Calculated properties

We ran GGA-PBEsol on α-Sn (under 4 GPa) and found that its Fermi-level density of states is 0.027 states/eV per atom.
We ran GGA-PBEsol on Ti$_3$NbC$_2$Si$_2$ in Pmm2 (biaxially strained by +0.5% in the (010) plane) and found that its density of states within about 0.2 eV of the Fermi energy is 0.672 states/eV per atom, its strain energy E$_s$ is 0.680 meV atom⁻¹ and its average in-plane normal stress (+ tensile, − compressive) is 1.622 GPa.
When Zr$_3$SrO$_6$ in P4/mmm is calculated with GGA-PBE (remark: doubtful: it includes the strain energy of another functional's geometry), the formation enthalpy is -2.68 eV atom⁻¹.
We ran GGA-PBE on SnZrCaPbO$_6$ in F$\bar{4}$3m (remark: doubtful) and found that its electron effective mass m* is 0.38 m_0.
When AgTi in P4/nmm is calculated with rSCAN, the Fermi-level density of states is 0.566 states/eV per atom and the Fermi-surface average of v$_F$ is 3.936 10⁵ m/s.
When IrO2 in P42/mnm (-3% uniaxial strain along [110]) is calculated with optB88-vdW, the density of states within about 0.2 eV of the Fermi energy is 0.489 states/eV per atom, the strain energy E$_s$ is 14.77 meV atom⁻¹ and the uniaxial stress (tension positive) is -14.93 GPa.
When PbCsCl$_3$ in R3m is calculated with GW (G0W0@PBE), the calculated E$_g$ is 3.20 eV.
When HgPb$_2$Se$_3$ in P$\bar{3}$m1 is calculated with GGA-PBE, the calculated E$_g$ is 0.00 eV.
We ran PBE+U on NbCuO$_3$ in Cc (remark: doubtful: it includes the strain energy of another functional's geometry) and found that its total-energy difference E − E_R$\bar{3}$c is -3.14 meV atom⁻¹.
We ran GGA-PBEsol on cubic CsGeI$_3$ and found that its atomic volume is 39.7 Å^3/atom. When CsGeI3 (R3m) is measured, the volume is 42.79 Å³/atom (293 K, diffraction).
We ran r2SCAN+rVV10 on VO in I-4m2 (on the lattice of FeO) and found that its density of states within about 0.4 eV of the Fermi energy is 0.530 states/eV per atom and its largest on-site spin moment is 1.303 μB.
We ran GGA-PBEsol on Cu$_3$S$_2$Se in P$\bar{6}$m2 (-1.2% strain applied along the [0001] axis) and found that its atomic volume is 17.1 Å^3/atom.
When Ni$_4$PtMnFe$_2$ in Pmm2 is calculated with PET-OMat-S (machine-learned potential) (remark: not the ground state), the Hill shear modulus is 74.85 GPa, the E$_{VRH}$ is 193.4 GPa, the Poisson's ratio from the Hill-averaged bulk and shear moduli is 0.292, the polycrystalline P-wave velocity is 4.981 km/s, the S-wave velocity of the polycrystalline material is 2.701 km/s and the Debye temperature (elastic) is 391.2 K.
When L12 ScGa3 in Pm-3m is calculated with GGA-PBE, the a-axis length is 4.124 Å, the density ρ is 6.016 g/cm³ and the average nearest-neighbour interatomic distance is 2.916 Å. In experiments on it, a = 4.092 Å (cubic AuCu3-type, powder X-ray diffraction).
When a freestanding sheet of SnSSe (cell parameters taken from PtSSe) is calculated with GGA-PBEsol, the average nearest-neighbour interatomic distance is 2.595 Å, the vertical distance between the top and bottom atoms is 3.132 Å and the average of the 6 shortest interatomic distances from the Sn site is 2.610 Å.
When AgInO in F$\bar{4}$3m is calculated with SevenNet-0 (machine-learned potential) (remark: without LO-TO splitting), the highest phonon wavenumber at q = 0 (without LO–TO splitting) is 130 cm-1.